Calculated properties

| Formula | Space group | System | Method | Remark | Result | experiment |
|---|---|---|---|---|---|---|
| Fe6ZnSi | R-3m, No. 166 | - | r2SCAN | - | volume per atom 12 Å3/atom | - |
| TaW3 | Immm | - | PBEsol | - | formation energy -0.1 eV/atom | - |
| barium titanium selenide | P3m1, No. 156 | sheared by +4.5% between the [0001] and [11-20] axes | PBEsol | doubtful | average electronic part of the relative permittivity 15.82; long-wavelength refractive index n_∞ averaged over polarisation directions 3.978 | unstrained BaTiSe3 (P31c): refractive index 4.1 (along c, polarised FTIR with ellipsometry) |
| C9H7N5 | P-1, No. 2 | at 4.5 GPa | r2SCAN+D3(BJ)-ATM | - | volume per atom 8 Å3/atom | C9H7N5 (P-1) at ambient pressure: volume 10.68 Å³/atom (293 K, diffraction) |
| Mg2Cd2TeSe3 | Pm, No. 6 | - | r2SCAN+D3(BJ)-ATM | - | electron effective mass 0.16 m₀ | - |
| LiH3NCl | P21, No. 4 | - | HSE06+D3 | - | electron effective mass 0.51 m₀ | - |
| VNbSe2Te2 | P-6m2, No. 187 | - | rev-vdW-DF2 | - | formation energy -0.6 eV/atom | - |
| Hf5RhRu4 | P4/mmm, No. 123 | (001) biaxial strain, ε = -2% | r2SCAN | - | volume per atom 16 Å3/atom | - |